At the DFT-PBEsol level, CoMnO3 (R-3) (+1.6% biaxial strain in the (0001) plane) (remark: not the ground state) shows an atomic volume of 9.5 Å^3/atom.
According to PBE+D3(BJ), orthorhombic ordered SnW0.5Mo0.5S4 (Pmm2) has an atomic volume of 19.5 Å^3/atom.
In the lab, Si3N4 (P63/m) shows a volume of 10.39 Å³/atom (200 K, diffraction). At the SevenNet-0+D3(BJ) (machine-learned potential) level, beta-Si3N4 (P63/m) shows an atomic volume of 10.5 Å^3/atom.
Experimentally, unstrained RuTa (P4/mmm) has a volume of 15.79 Å³/atom (diffraction). At the MACE-MPA-0 (machine-learned potential) level, tetragonal RuTa (-2% equibiaxial strain in (001)) shows an atomic volume of 15.7 Å^3/atom.